First-principles data

Task: estimate the PBE result for TiSiO4 (space group I-4) (+1% biaxial strain in the (110) plane, other dimensions held) (remark: doubtful).
Answer: mh* (harmonic average over directions) 1.678 mₑ

Q: What does LDA give for InB4Sb5 (space group #160)?
A: The average volume per atom is 20.6 Å³/atom.

In the lab, unstrained GaSe (P63/mmc) shows a volume of 24.13 Å³/atom (diffraction).
Task: estimate the LDA result for γ-GaSe (space group R3m) (-1% biaxial strain in the (0001) plane).
Answer: average volume per atom 23.1 Å³/atom

Task: estimate the WC result for C14 ScFe2 (space group #194) (spin polarisation off).
Answer: theoretical electronic band gap 0.00 eV